We ran DFT (LDA) on elpasolite Rb2KGaF6 (Fm-3m) and found that its computed maximum bandgap in the neighbourhood of the Fermi energy is 5.507 eV and its computed energy gap between occupied and unoccupied states is 5.507 eV.
When Li2GeO3 (Cmc21, No. 36) is calculated with DFT-r2SCAN, the computed maximum bandgap in the neighbourhood of the Fermi energy is 4.480 eV and the computed energy gap between occupied and unoccupied states is 4.480 eV. When Li2GeO3 (Cmc21) is measured, the optical gap is 6.0 eV.
When a C-for-N substitution (C_N) (site 1 of 2) in β-Si3N4 (1 in 16) is calculated with PBE0@PBE (remark: doubtful), the computed maximum bandgap in the neighbourhood of the Fermi energy is 2.424 eV and the net μ_spin per cell is 1 μB. As measured, undoped Si3N4 (amorphous) has a band gap of 5.0 eV (stoichiometric).
When a neutral Zn vacancy in InGaZnO4 (R3m) (28-atom cell) is calculated with DFT-PBEsol, the computed maximum bandgap in the neighbourhood of the Fermi energy is 1.375 eV and the computed energy gap between occupied and unoccupied states is 0.000 eV. Experimentally, undoped InGaZnO4 (R-3m) has a band gap of 3.5 eV (single crystal).
When neutral interstitial O (O_i) in Ga2AlN3 (I-4m2, No. 119) (30-atom cell) is calculated with DFT-PBE, the computed maximum bandgap in the neighbourhood of the Fermi energy is 2.065 eV and the computed energy gap between occupied and unoccupied states is 2.065 eV. Experimentally, Ga2AlN3 (alloy, P63mc) has a band gap of 4.09 eV (film, photoluminescence peak).
When MgS (P63mc, No. 186) is calculated with DFT-PBEsol, the computed maximum bandgap in the neighbourhood of the Fermi energy is 3.317 eV and the computed energy gap between occupied and unoccupied states is 3.317 eV.
When a neutral Hf vacancy in HfGeO4 (C2/c) (24-atom cell) is calculated with HSE06@PBE, the computed maximum bandgap in the neighbourhood of the Fermi energy is 5.721 eV and the computed energy gap between occupied and unoccupied states is 5.721 eV.
We ran DFT-PBE on neutral interstitial H (H_i) in AlScInN3 (P3m1, No. 156) (24-atom cell) and found that its computed maximum bandgap in the neighbourhood of the Fermi energy is 1.661 eV and its computed energy gap between occupied and unoccupied states is 0.000 eV.
We ran DFT-PBEsol on neutral Y on the In site (Y_In) (site 1 of 2) in YSc2In2N5 (R3m, No. 160) (30-atom cell) and found that its computed maximum bandgap in the neighbourhood of the Fermi energy is 1.107 eV and its computed energy gap between occupied and unoccupied states is 1.107 eV.
We ran DFT-r2SCAN on a neutral vacant Na site (Va_Na) in NaSbO2 (C2/c, No. 15) (32-atom cell) and found that its computed maximum bandgap in the neighbourhood of the Fermi energy is 1.777 eV and its computed energy gap between occupied and unoccupied states is 0.000 eV.
When a Se-for-Br substitution (Se_Br) in RbSn2AsBr2 (P-6m2, No. 187) (1 in 8) is calculated with DFT-HSE06 (remark: doubtful), the computed maximum bandgap in the neighbourhood of the Fermi energy is 0.299 eV, the net μ_spin per cell is 0.500 μB and the max. atomic spin moment m_s is 0.049 μB.
When a C-for-N substitution (C_N) (site 4 of 4) in InGa3N4 (Pc, No. 7) (12.5% C) is calculated with DFT-PBEsol, the computed maximum bandgap in the neighbourhood of the Fermi energy is 0.817 eV and the computed energy gap between occupied and unoccupied states is 0.000 eV. Measurements on InGa3N4 (alloy, P63mc) find a band gap of 2.55 eV (film, 105 nm, 295 K, optical transmission).